tetragonal ordered Na0.5Li0.5Cl [P4/mmm], -4.5% biaxial strain in the (001) plane / WC / volume: 18.5 Å³ per atom
tetragonal BaMnO2S [P4/mmm], on the lattice of SrMnSO2 / GGA-PBE / net spin moment: 0.00 μ_B/atom
tetragonal ordered Sc0.5In0.5N [P4/mmm], +3.6% uniaxial strain along [110], other dimensions held / DFT-LDA / min. optical phonon freq. at Γ (imag. as negative): -58.33 cm-1
BiSb3Se3Te3, sheet / WC (remark: doubtful: it includes the strain energy of another functional's geometry) / formation energy: -0.17 eV atom⁻¹
ordered In0.75Ga0.25Te, ultrathin sheet, +3% biaxial strain in its plane / PBEsol+D3 / electron affinity (EA): 4.57 eV
wurtzite CdSe [P63mc] / GGA-PBE / theoretical minimum direct band gap: 0.547 eV; vs measured: band gap 1.7 eV (hexagonal)
GeS, sheet, -2.4% biaxial strain in its plane / PBE0@PBE / theoretical minimum direct band gap: 2.956 eV
hexagonal MoN2Ti [P-6m2] / PET-MAD-S 1.6 (machine-learned potential) / min. optical phonon freq. at Γ (imag. as negative): 191.9 cm-1
TaO2F [P42/mmc] / GGA-PBE (remark: doubtful) / conduction-band effective mass: 0.56 m₀
rhombohedral ordered FeGe0.25Si0.75 [R3], +3% biaxial strain in the (0001) plane / r²SCAN (remark: doubtful: it includes the strain energy of another functional's geometry) / ΔE vs. the undeformed cell: 32.92 meV per atom
CuPt-ordered Ga0.5Al0.5As [R3m], -3% uniaxial strain along [1-100] / PET-OMat-S (machine-learned potential) / min. optical phonon freq. at Γ (imag. as negative): 61.97 cm-1
tetragonal ordered GaP0.75As0.25 [P-4m2], -2.4% biaxial strain in the (001) plane, other dimensions held / SevenNet-l3i5 (machine-learned potential) / min. optical phonon freq. at Γ (imag. as negative): 72.03 cm-1
WS3 [P4/nmm], at 1 GPa / PBE+D3(BJ) / volume change: -3.889 %
ordered AlTe0.5Se0.5, ultrathin sheet / GGA-PBEsol (remark: doubtful) / ionization potential (IP): 5.21 eV
orthorhombic BaO6SrTiZr [Pmmm] / GGA-PBEsol / formation energy: -3.28 eV atom⁻¹
BrClCo, ultrathin sheet, +1% biaxial strain in its plane / HSEsol / maximum local spin moment: 2.645 μB
hexagonal Cu3In2Li [P-6m2] / GGA-PBE / formation energy: 0.06 eV atom⁻¹
orthorhombic ordered Ge0.25Si0.75O2 [Immm], -1.5% uniaxial strain along [010] / HSE / theoretical minimum direct band gap: 6.049 eV
α-LiAlO2 [R-3m], +2.4% biaxial strain in the (0001) plane, other dimensions held / r²SCAN / average high-frequency dielectric constant: 2.949
spinel ZnIn2O4 [Fd-3m], -1% biaxial strain in the (001) plane / HSE06@PBE / theoretical minimum direct band gap: 2.673 eV
RbLiF2 [C2/c], +1.6% uniaxial strain along [100] / MACE-MPA-0 (machine-learned potential) / volume: 17.1 Å³ per atom; vs measured: unstrained RbLiF2 (C2/c): volume 15.92 Å³/atom (diffraction)
rhombohedral CoCuPt2 [R3m] / rSCAN / net spin moment: 0.56 μ_B/atom
tetragonal CaF4Mn [I4/mcm] / HSE / net spin moment: 0.83 μ_B/atom
Fe4Co3Pt [Cmmm] / r²SCAN / net spin moment: 2.29 μ_B/atom